Calculated properties

alpha-GeSe (space group Pnma, #62), +3% biaxial strain in the (001) plane by rev-vdW-DF2 → calculated Eg 0.60 eV; vs expt.: unstrained GeSe (Pnma): band gap 1.0 eV (single crystal, optical absorption)
trigonal Cd3Rh2 (space group P-3m1, #164) by HSE12s → calculated Eg 0.00 eV
tetragonal W2Ca3N6 (space group I4/mmm, #139), +1% biaxial strain in the (001) plane by HSE → calculated Eg 0.00 eV
trigonal ordered ZrPtSe3.5Te0.5 (space group P3m1, #156), +3.6% shear strain between [1-100] and [11-20] by rMS-RPBEl → calculated Eg 0.00 eV
tetragonal GaNiLu2 (space group P4/mmm, #123) by DFT-LDA → calculated Eg 0.00 eV
triclinic Ga2HgS2Se2 (space group P1, #1) by rSCAN → calculated Eg 1.70 eV
orthorhombic In2Ag3 (space group Fddd, #70) by LAK → calculated Eg 0.00 eV
tetragonal InPd6Cr (space group P4/mmm, #123), +0.5% uniaxial strain along [100] by GGA-PBEsol → calculated Eg 0.00 eV
cubic MoSrS3 (space group Pm-3m, #221) by AM05 → calculated Eg 0.00 eV
Cs2MnF5 (space group P4/mmm) by r²SCANh (remark: not the ground state; doubtful) → calculated Eg 2.25 eV
monoclinic H2V2O5 (space group C2/m, #12), -2.4% biaxial strain in the (001) plane by r²SCAN → calculated Eg 0.00 eV; vs expt.: H2V2O5 (C2/m): optical gap 1.2 eV (nanostructure, absorption onset from reflectance)
hexagonal HfRbBr3 (space group P6_3/mmc, #194) by M06-SX → calculated Eg 0.00 eV
hexagonal ZrS2 (space group P6_3/mmc, #194) by DFT-LDA → calculated Eg 0.00 eV; vs expt.: ZrS2 (P-3m1): band gap 1.7 eV
orthorhombic CI3F (space group Pnma, #62), at 6 GPa by DFT-LDA → calculated Eg 1.58 eV
C7H5P (space group Pc) by HISS+SOC → calculated Eg 3.73 eV
VSn2PtTe8 (space group P3m1) by rev-vdW-DF2 → calculated Eg 0.00 eV
tetragonal Sm4SbSe3 (space group I4/mmm, #139), -1% biaxial strain in the (001) plane by HISS → calculated Eg 0.00 eV
monoclinic Al3InN3P (space group Cm, #8) by MS-PBEl → calculated Eg 0.00 eV
orpiment (As2S3), -2.4% uniaxial strain along [001] by GW (G0W0@HSE06) → calculated Eg 2.97 eV; vs expt.: unstrained As2S3 (orpiment, P21/c): band gap 2.6 eV (approximate)
cubic BiIrTi6 (space group Pm-3, #200), at 6 GPa by HSE → calculated Eg 0.00 eV
rhombohedral B5PAs3Sb (space group R3m, #160) by vdW-DF3-opt1 → calculated Eg 0.47 eV
monoclinic ordered Mg0.4Cd0.4Zn0.2Te (space group Cm, #8) by GGA-PBEsol → calculated Eg 1.33 eV
orthorhombic Sc4BaO7 (space group Pmmn, #59) by PBE0 → calculated Eg 6.29 eV
B6NP4As (space group P3m1) by r²SCAN0 → calculated Eg 1.87 eV
orthorhombic Al2PtCo3Rh2 (space group Pmmm, #47) by PBEsol+DMFT → calculated Eg 0.00 eV
hexagonal Zr3O (space group P6_322, #182) by MN12-SX → calculated Eg 0.00 eV
WCo7 (space group I4/mmm) by v2-sregTM → calculated Eg 0.00 eV
TiTa4Co5 (space group P4/mmm) by HSE12s → calculated Eg 0.00 eV
monoclinic ordered In0.5AlGa0.5AsBi (space group Cm, #8) by B3LYP → calculated Eg 0.40 eV
rhombohedral NaClF6 (space group R-3, #148) by DD-r²SCANH → calculated Eg 6.19 eV
triclinic C12H4P2Se2 (space group P-1, #2), at 4 GPa by HSEsol → calculated Eg 0.88 eV
orthorhombic ordered Mg0.25Zn0.75S0.5Se0.5 (space group Cmm2, #35) by PBEsol+D3 → calculated Eg 1.73 eV